First-principles data

Within DFT (PBE), the orthorhombic NiTiGe2(100) surface [#31] (7.7 Å film) (remark: doubtful: it includes the strain energy of another functional's geometry) is found to have a surface energy σ of 0.99 J/m2.

Sc3BSn [R-3m] was studied in r2SCAN meta-GGA, where its atomic volume equals 20.2 Å3/atom. Measurements on Sc3BSn (Pm-3m) find a volume of 19.10 Å³/atom (diffraction).